Simulation summary

| Formula | Symmetry | System | measured | Functional | Remark | Ionization potential (IP) [eV] |
|---|---|---|---|---|---|---|
| CdCl₂ (cadmium chloride) | P-4m2 | two-dimensional (2D) nanosheet, layer number N = 1 | - | DFT-LDA | - | 8.10 |
| HfSnMoS₆ | - | two-dimensional (2D) nanosheet | - | r2SCAN meta-GGA | - | 5.94 |
| zinc blende ZnS | F-43m | (110) surface plane, 9.5 Å slab | ionisation energy = 7.5 eV ((110) face, photoemission) | WC | - | 6.02 |
| Pb₃SSeTe | P3m1 | (11-20) surface plane, 8.7 Å slab | - | HSE06@PBE | - | 5.09 |
| Hf₃Se₂S₄ | - | two-dimensional (2D) nanosheet | - | revPBE | - | 5.94 |
| Sb₂Ge₃O₉ | - | Al_Ge in a sheet, on 1 of 6 sublattice sites | - | GGA-PBEsol | - | 6.31 |
| LaSi₂TaO₈ | I-4m2 | (100) surface plane, 10.3 Å slab | - | PBE0@PBE | - | 8.57 |
| TlVC₂ | R3m | (11-20) surface plane, 5.2 Å slab | - | GGA-PBE | - | 4.46 |
| GeSiO4 | Cmmm | (010) surface, 6.1 Å film | - | GGA-PBE | - | 8.09 |
| PbSnSeTe | R3m | (11-20) surface plane, 4.4 Å slab | - | GGA-PBE | - | 4.64 |
| Cs₂KRbS₆ | Cm | (010) surface plane, 15.3 Å slab | - | r2SCAN meta-GGA | - | 4.63 |
| HfTiO₄ (hafnium titanate) | P-42₁m | (100) surface plane, 9.3 Å slab | - | GGA-PBE | - | 7.52 |
| Na₅Cl₃Br₂ | C2/m | (001) surface plane, 12.8 Å slab | - | PBE+D3 | - | 6.58 |
| zinc-blende GaN | F-43m | (110) surface, 8.0 Å film | GaN (P63mc): ionisation energy = 7.5 eV (p-type; sum of electron affinity and band gap) | GGA-PBE | - | 5.71 |
| CuPt-ordered In2PAs | R3m | (11-20) surface, 6.3 Å film | - | GGA-PBEsol | - | 5.06 |
| Na2InGa3O6 | - | sheet | - | PW91 | doubtful | 4.39 |
| HfO₂ (hafnium oxide) | P4₂/nmc | (100) surface plane, 7.2 Å slab | - | DFT-LDA | - | 6.27 |
| SnGe₃S₂Se₂ | Pm | two-dimensional (2D) nanosheet, 2L | - | DFT-LDA | doubtful | 5.12 |
| vacancy-ordered double perovskite cesium tin(IV) iodide | - | (111) surface plane, 6.7 Å slab | Cs2SnI6 (Fm-3m): ionisation energy = 5.94 eV (powder, 300 K, UPS) | PBE+D3 | - | 5.70 |
| tetragonal silver indium selenide | - | (110) surface plane, 6.6 Å slab | - | GGA-PBE | - | 5.65 |
| InSb (indium antimonide) | - | (110) surface slab, thickness of about 9 Å, with substitution of the outermost Sb by N | - | HSE06 hybrid DFT | - | 5.14 |
| 1T-HfS2 | P-3m1 | sheet, 1 layer | - | PBE+D3(BJ) | - | 6.33 |
| rock salt cesium chloride | Fm-3m | (110) surface plane, 12.2 Å slab | CsCl (Pm-3m): ionisation energy = 7.71 eV (photoelectric threshold) | HSE06 hybrid DFT | - | 6.44 |
| SnSiO₄ | Cmmm | (010) surface plane, 13.0 Å slab | - | PBEsol+D3 | - | 7.33 |
| Bi₃SbTe₆ | - | two-dimensional (2D) nanosheet | - | optB88-vdW | - | 5.47 |
| Cd₅MgS₅Se | P31m | (10-10) surface plane, 18.6 Å slab | - | HSE06@PBE | - | 6.68 |
| PbZnTe2 | P63mc | sheet, 3 layers | - | r2SCAN+D3(BJ) | doubtful | 4.84 |
| Zn₄Se₂TeS | I-42m | (100) surface plane, 14.2 Å slab | - | HSE06@PBE | - | 5.08 |
| BiSbTeSe₂ | - | two-dimensional (2D) nanosheet | - | RPBE | doubtful | 5.45 |
| SnGeSi | Ima2 | (100) surface plane, H-capped slab of thickness 4.1 Å | - | r2SCAN meta-GGA | - | 5.07 |
| body-centered tetragonal zinc oxide | - | (100) surface plane, 8.3 Å slab | ZnO (P63mc): ionisation energy = 8 eV (approximate) | HSE06@PBE | - | 7.16 |
| wurtzite AlN | P63mc | (10-10) surface, 8.1 Å film | AlN (P63mc): ionisation energy = 9.5 eV (air-exposed epitaxial film, unchanged after sputter and anneal, synchrotron ARUPS) | r2SCAN meta-GGA | - | 5.84 |